Crystal  Space group  System  Functional  Remark  Highest zone-center phonon [cm-1]  experimental value
RuGe  Pm-3m  [001] axis strained uniaxially by -2.4%  PBEsol  without LO-TO splitting  178  -
ZnGeN2  P3m1  (0001) biaxial strain, ε = +2.25%  PET-OMat-S+D3(BJ) (machine-learned potential)  without LO-TO splitting  732  unstrained ZnGeN2 (Pna21): highest zone-centre phonon = 785.9 cm⁻¹ (single crystal, polarized micro-Raman)
TiSnMn2O6  R3  -  MACE-MPA-0 (machine-learned potential)  without LO-TO splitting  679  -
FePt3  Pm-3m  in the unit cell of Ni3Fe  MACE-MPA-0 (machine-learned potential)  without LO-TO splitting  349  -
Cs2Pt3S2Se2  Fmm2  -  SevenNet-l3i5 (machine-learned potential)  without LO-TO splitting  305  -
CoZrP  F-43m  -  WC  without LO-TO splitting  302  -
ZnLi6O4  P4_2/nmc  +1.5% (001) biaxial strain, out-of-plane dimension fixed  PET-OMAD-S (machine-learned potential)  without LO-TO splitting  667  -
WZ AlAs  -  -  LDA  without LO-TO splitting  363  AlAs (zinc blende, F-43m): highest zone-centre phonon = 363 cm⁻¹ (Raman)